Simulation summary

As measured, ScAlO3 (Pnma) has a volume of 9.30 Å³/atom (diffraction). According to rigid-ion Morse (force field), ScAlO3 (Cm) has a cell volume per atom of 10.6 Å³ per atom.
At the PBEsol+D3(BJ) level, lead metagermanate (Cm) (remark: doubtful: it includes the strain energy of another functional's geometry) shows an enthalpy of formation of -1.33 eV/atom.
According to AM05, vanadium disulfide (Pa-3) (remark: doubtful: it includes the strain energy of another functional's geometry) has a structural energy difference relative to the P42/mnm form of 152.8 meV atom⁻¹.
When SiC (3C, F-43m) is measured, the smallest direct gap is 6.0 eV (298 K). According to r²SCAN, 51R-silicon carbide (R3m) has a theoretical direct band gap of 3.531 eV.
At the Stillinger-Weber (force field) level, Zn4S3Se (R3m) shows a cell volume per atom of 20.6 Å³ per atom.
At the optB88-vdW level, LaRu4P12 (Im-3) (remark: doubtful) shows a density of states within about 0.4 eV of the Fermi energy of 0.190 states/eV per atom.
According to GGA-PBE, SrSnBi2 intermetallic (I4/mmm) has a cell volume per atom of 32.0 Å³ per atom.
According to HSE06, PbFe2TiO6 (lead iron titanium oxide) (R3) (at the lattice parameters of BaFe2TiO6) has a theoretical electronic band gap of 2.56 eV.
At the GGA-PBE level, CaCd2ZnO4 (calcium cadmium zinc oxide) (P3m1) shows a theoretical direct band gap of 0.629 eV.
According to GFN1-xTB (tight binding), Ge3C (P-4m2) (+2% uniaxial strain along [100], other dimensions held) has a density of states within about 0.2 eV of the Fermi energy of 0.068 states/eV per atom, a strain energy per atom of 3.573 meV atom⁻¹ and an axial stress under uniaxial loading (tensile positive) of 3.043 GPa.
At the GGA-PBE level, Pb3Se2Te (Immm) (-2.4% uniaxial strain along [010]) shows a hole effective mass (harmonic mean over directions) of 0.117 m_e, a strain energy per atom of 6.891 meV atom⁻¹ and an axial stress under uniaxial loading (tensile positive) of -3.011 GPa.
At the r²SCAN level, MgZnO2 (magnesium zinc oxide) (C2/m) (under uniaxial strain of +3% in the [010] direction) (remark: without LO-TO splitting) shows a maximum zone-center phonon frequency (no LO-TO splitting) of 584 cm^-1.
According to GFN1-xTB (tight binding), Ga4SbP3As2 (Cm) (-2% biaxial strain parallel to (001)) has a cell volume per atom of 23.3 Å³ per atom.
According to GGA-PBE, AgSn2 intermetallic (P6/mmm) has a cell volume per atom of 24.9 Å³ per atom.
At the GGA-PBE level, VAl3O6 (vanadium aluminum oxide) (R3) (-2% biaxial strain parallel to (0001)) shows a cell volume per atom of 8.9 Å³ per atom.
At the GGA-PBEsol level, CdMg5S6 (cadmium magnesium sulfide) (Cmm2) (remark: doubtful: it includes the strain energy of another functional's geometry) shows an enthalpy of formation of -1.04 eV/atom.
Experiment gives CdAg (Pm-3m) a formation enthalpy of -18 kJ/mol. According to LDA, B2 CdAg has an enthalpy of formation of -0.08 eV/atom.
According to optB86b-vdW, TiTaRuCu (F-43m) (at 2 GPa) has a cell volume per atom of 14.8 Å³ per atom.
According to GGA-PBEsol, GeSi2N4 (Cc) has an effective mass of electrons of 0.49 m_e.
According to PET-OMAD-S (machine-learned potential), HfSnO4 (Cmmm) (+2% biaxial strain in the (001) plane) has a cell volume per atom of 12.6 Å³ per atom.
According to TPSS, AgAu2 (Immm) has a density of states within about 0.2 eV of the Fermi energy of 0.257 states/eV per atom and an average electron speed at the Fermi level of 12.34 10⁵ m/s.
Experiment gives BaTiO3 (P4mm) a band gap of 3.3 eV (n-type). According to GGA-PBE, BaTiO3 (I4/m) has a theoretical electronic band gap of 2.73 eV.
At the r²SCAN level, Zn4SnSiO8 (F-43m) (shear strain of +2.4% between the [110] and [001] directions) (remark: doubtful) shows a hole effective mass (harmonic mean over directions) of 2.369 m_e.
According to r²SCAN, Pt6AgIn intermetallic (P4/mmm) (+1% biaxial strain parallel to (110)) has a density of states within about 0.2 eV of the Fermi energy of 0.874 states/eV per atom, a strain energy per atom of 2.735 meV atom⁻¹ and a mean in-plane stress σ∥ (positive = tensile) of 2.783 GPa.